1. RhCu4Al5 (space group P4/m): LDA volume 13 A^3/atom
2. Nb3Mo3NiAl (space group Pmm2): r²SCAN volume 16 A^3/atom
3. TiPt6Pd (space group P4/mmm): EAM (force field) volume 15 A^3/atom
4. CuAgGa2Se4 (space group I-4): LDA volume 22 A^3/atom
5. Zn2GeSiN4 (space group I-42m), uniaxially strained by -3% along [001]: PBEsol volume 11 A^3/atom
6. Ca2MgAsSb (space group Cmc2_1), pressure: 4 GPa: r²SCAN volume 26 A^3/atom
7. Rb2PtSe2 (space group Immm), +2.4% biaxial strain in the (100) plane: SOGGA volume 29 A^3/atom
8. K2CoF2Br2 (space group C2/m), -1% isotropic strain within the (001) plane: r²SCAN volume 22 A^3/atom
9. Cs2SiGeH6 (space group Pm): PBEsol+D3 volume 20 A^3/atom
10. PbHfO3 (space group R3m), pressure: 10 GPa: HSE06 volume 13 A^3/atom [experiment: PbHfO3 (Pbam) at ambient pressure: volume 13.97 Å³/atom (diffraction)]
11. ZrAgInAl (space group Pmmm): HSE06 volume 19 A^3/atom
12. TiSiC2 (space group P3m1), uniaxially strained by -1% along [0001]: OFR2 volume 12 A^3/atom
13. TlGaSSe (space group P6_3mc): HSE06+D3(BJ) volume 25 A^3/atom
14. NiCuTe (space group F-43m), -1% isotropic strain within the (001) plane: PET-OMat-S (machine-learned potential) volume 17 A^3/atom
15. MgTe (space group R-3m): HSE06+D3 volume 33 A^3/atom [experiment: MgTe (P63mc): volume 32.42 Å³/atom (diffraction)]
16. ZrTiSnSe6 (space group P3m1), uniaxially strained by +1% along [0001]: r2SCAN+D3(BJ) volume 25 A^3/atom
17. Ti2PtNiGe2 (space group P-4m2): PBEsol volume 16 A^3/atom
18. Ag2HgSnSTe3 (space group Cm), pressure: 8 GPa: PET-OMat-S (machine-learned potential) volume 26 A^3/atom
19. LaYH4 (space group P4/mmm), 1 + 1 superlattice: BEEF-vdW volume 13 A^3/atom
20. 4H-Ag: GFN1-xTB (tight binding) volume 19 A^3/atom [experiment: volume 18.04 Å³/atom (diffraction)]
21. ScMo5 (space group C2/m), pressure: 12 GPa: HSE06 volume 15 A^3/atom
22. Na2InLaIBr5 (space group P1): PBEsol volume 35 A^3/atom
23. Mn3Ir (space group Pm-3n): HSE06 (remark: not the ground state) volume 16 A^3/atom
24. δ′-NbN (space group P63/mmc): PET-OMAD-S (machine-learned potential) volume 10 A^3/atom [experiment: volume 10.55 Å³/atom (diffraction)]